Simulation summary

HSE06 gives cubic Bi12ZrO20 (I23, #197) a calculated direct band gap of 3.85 eV.

HSE06 predicts that triclinic Cs8Hf2Zr2Ti11GeO35Te (P1, #1) has a calculated direct band gap of 3.87 eV.

HSE06 gives monoclinic Mg7Be16N15 (C2/m, #12) a calculated direct band gap of 2.29 eV.

HSE06 gives CdI2-type zinc(II) hydroxide a calculated direct band gap of 4.90 eV.

HSE06 predicts that orthorhombic GeSiSb2As2 (Pbam, #55) has a calculated direct band gap of 1.52 eV and a calculated electronic band gap E_g with SOC included of 1.24 eV.

HSE06 predicts that orthorhombic Sm3InS6 (Pnnm, #58) (remark: 4f levels left out) has a calculated direct band gap of 1.62 eV and a calculated electronic band gap E_g with SOC included of 1.58 eV.

HSE06 gives orthorhombic CaLaSiO3N (Pnma, #62) a calculated direct band gap of 3.72 eV, a calculated electronic band gap E_g with SOC included of 3.72 eV, a density of 4.25 g/cm3 and an energy above the lowest-energy combination of other phases of 71 meV/atom.

HSE06 predicts that monoclinic LaAu3O6 (P2_1/m, #11) has a calculated direct band gap of 3.37 eV.

HSE06 predicts that Ba4Hf2C2O7 (P4/nmm) has a calculated direct band gap of 4.32 eV and a calculated electronic band gap E_g with SOC included of 4.25 eV.

HSE06 gives triclinic KBa7Bi2SbTe3 (P1, #1) a calculated direct band gap of 1.72 eV and a calculated electronic band gap E_g with SOC included of 1.36 eV.

HSE06 gives Ac2Zr2O7 (Fd-3m) a calculated direct band gap of 5.79 eV, a density of 7.52 g/cm3 and an energy above the lowest-energy combination of other phases of -74 meV/atom.

HSE06 gives cubic Ba2BiAlO6 (Fm-3m, #225) a calculated direct band gap of 1.19 eV.

r2SCAN gives rhombohedral NdAlF6 (R-3, #148) (remark: 4f levels left out) a calculated direct band gap of 8.06 eV.

HSE06 predicts that orthorhombic Mo2TeI2 (Cmcm, #63) has a calculated direct band gap of 0.85 eV and a calculated electronic band gap E_g with SOC included of 0.83 eV.

HSE06 predicts that tetragonal K2Si2O5 (potassium disilicate) (I4/mcm, #140) has a calculated direct band gap of 4.94 eV.

HSE06 gives tetragonal AcTaO4 (I4_1/a, #88) a calculated direct band gap of 6.57 eV.

r2SCAN+rVV10 predicts that Cs2CuNbTe4 (Fddd) has a calculated direct band gap of 1.54 eV.

HSE06 predicts that orthorhombic SrAl2C2 (Fddd, #70) has a calculated direct band gap of 1.86 eV and a calculated electronic band gap E_g with SOC included of 1.64 eV.

HSE06 gives BaSrTe2 (P4/mmm) a calculated direct band gap of 2.35 eV and a calculated electronic band gap E_g with SOC included of 2.05 eV.

HSE06 predicts that orthorhombic TeO3 (tellurium trioxide) (Cmcm, #63) has a calculated direct band gap of 2.65 eV, a calculated electronic band gap E_g with SOC included of 2.65 eV, a density of 5.49 g/cm3 and an energy above the lowest-energy combination of other phases of 13 meV/atom. Measurements on TeO3 (VF3-type rhombohedral (phase I, beta-TeO3), R-3c) find a band gap of 3.25 eV (powder). Measurements on TeO3 (amorphous) find a density of 5075 kg/m³.

HSE06 gives orthorhombic CsCuNpSe2S (Cmcm, #63) a calculated direct band gap of 1.74 eV and a calculated electronic band gap E_g with SOC included of 1.57 eV.

HSE06 gives orthorhombic KGa3O5 (P2_12_12_1, #19) a calculated direct band gap of 4.27 eV and a calculated electronic band gap E_g with SOC included of 4.27 eV.

HSE06 predicts that orthorhombic Zn2(NH2)F3 (Pmmn, #59) has a calculated direct band gap of 5.12 eV, a density of 3.61 g/cm3 and an energy above the lowest-energy combination of other phases of 5 meV/atom.

HSE06 gives Zn2InTaO6 (R3) a calculated direct band gap of 4.71 eV, a calculated electronic band gap E_g with SOC included of 4.64 eV, a density of 7.61 g/cm3 and an energy above the lowest-energy combination of other phases of 55 meV/atom.

HSE06 gives monoclinic Cs(H2S)(SeH) (Cm, #8) a calculated direct band gap of 4.15 eV, a calculated electronic band gap E_g with SOC included of 4.02 eV, a density of 2.49 g/cm3 and an energy above the lowest-energy combination of other phases of 7 meV/atom.

r2SCAN+U predicts that NaMn5Al4Si5O20(AsO4) (I-4c2) has a calculated direct band gap of 3.90 eV.

HSE06+D3 predicts that orthorhombic Li2CdSiTe4 (Pmn2_1, #31) has a calculated direct band gap of 2.33 eV, a calculated electronic band gap E_g with SOC included of 2.01 eV, a density of 4.85 g/cm3 and an energy above the lowest-energy combination of other phases of 17 meV/atom.

HSE06 gives orthorhombic AIS a calculated direct band gap of 1.61 eV. Experiment gives it a band gap of 1.96 eV (orthorhombic, single crystal).

HSE06 predicts that beta-Ag2Te (P21/c) has a calculated direct band gap of 0.75 eV.

HSE06 gives hexagonal HfMo2O8 (hafnium molybdate) (P6_3/m, #176) a calculated direct band gap of 5.15 eV.

HSE06 gives orthorhombic Mg3(PO4)2 (tribasic magnesium phosphate) (Cmce, #64) a calculated direct band gap of 7.40 eV, a density of 3.40 g/cm3 and an energy above the lowest-energy combination of other phases of 85 meV/atom. In the lab, Mg3(PO4)2 (farringtonite, P21/c) shows a density of 2.76 g/cm³.

HSE06 predicts that rhombohedral Ba8Zr3Ta4O24 (R-3m, #166) has a calculated direct band gap of 4.44 eV.